ZrHfSiGeO8 (No. 119), biaxially strained by +2.4% in the (001) plane / HSE06@PBE / calculated smallest direct gap 6.464 eV
thortveitite-type In2Ge2O7 (No. 12), uniaxial strain ∥ [010]: +2% / rev-vdW-DF2 / calculated smallest direct gap 1.898 eV [experiment: unstrained In2Ge2O7 (C2/m): band gap 4.43 eV]
Al7Te10 (R32) / PBE+D3(BJ) / calculated smallest direct gap 1.493 eV
Zr2SrCaO6 (No. 123) / DFT (PBE) / calculated smallest direct gap 3.474 eV
2H-AlAgO2, biaxially strained by +3% in the (0001) plane / WC / calculated smallest direct gap 2.558 eV
AlCoO3 (No. 148) / GW (G0W0@PBE) / calculated smallest direct gap 2.345 eV
ZnSnO2 (No. 99), at 2 GPa / PW91 / calculated smallest direct gap 1.590 eV
Ga2Al2P3As (Amm2), +2.4% uniaxial strain along [010] / GW (G0W0@PBEsol) / calculated smallest direct gap 2.003 eV
anatase HfO2 (No. 141) / GW (G0W0@PBEsol) / calculated smallest direct gap 6.743 eV [experiment: HfO2 (monoclinic, P21/c): smallest direct gap 5.61 eV (powder, 300 K, diffuse reflectance)]
GeS (R3m) / DFT-LDA / calculated smallest direct gap 0.490 eV [experiment: GeS (Pnma): smallest direct gap 1.6 eV (single crystal, room-temperature absorption)]
AlCl2 (No. 52), at the lattice parameters of GaCl2 / HSE06@PBE / calculated smallest direct gap 4.285 eV
GaS, 2D sheet / HSEsol / calculated smallest direct gap 3.377 eV
R-Nb2O5, biaxially strained by -2% in the (001) plane / HSE06@PBE (remark: doubtful: the result may owe much to the strain of another method's geometry) / calculated smallest direct gap 5.189 eV [experiment: unstrained Nb2O5 (orthorhombic, Pbam): band gap 3.5 eV]
Hg2Cd2SeTe3 (No. 8) / HSE06 hybrid DFT / calculated smallest direct gap 0.248 eV
Al5GaAs6 (No. 25), uniaxial strain ∥ [010]: +1% / DFT (PBEsol) / calculated smallest direct gap 1.257 eV
GeF2 (No. 62) / DFT (PBE) (remark: doubtful: it relaxed to a cell whose proportions differ from the given one's by over 8%) / calculated smallest direct gap 3.973 eV
Mo4SSeTe6 (No. 6), uniaxial strain ∥ [010]: -1% / DFT-LDA / calculated smallest direct gap 0.664 eV
Na2HPO4 (No. 4) / HSE06@PBE / calculated smallest direct gap 6.900 eV
CsRbSnI6 (F-43m) / HSE06 hybrid DFT / calculated smallest direct gap 0.965 eV
rhombohedral AlBiO3, at 2.5 GPa / DFT (PBEsol) / calculated smallest direct gap 2.908 eV
Sc3InN4 (Pmmm) / r2SCAN+rVV10 / calculated smallest direct gap 1.099 eV
AlScO3 (No. 155), biaxially strained by +1.5% in the (11-20) plane / HSE06 hybrid DFT / calculated smallest direct gap 6.443 eV
Si5Ge3 (No. 215) / PBE0@PBE / calculated smallest direct gap 1.659 eV
ZnMgO2 (No. 156), under uniaxial strain of +1.6% in the [0001] direction, other dimensions fixed / GW (G0W0@PBE) / calculated smallest direct gap 3.322 eV [experiment: ZnMgO2 (alloy, P63mc): band gap 4.5 eV (film)]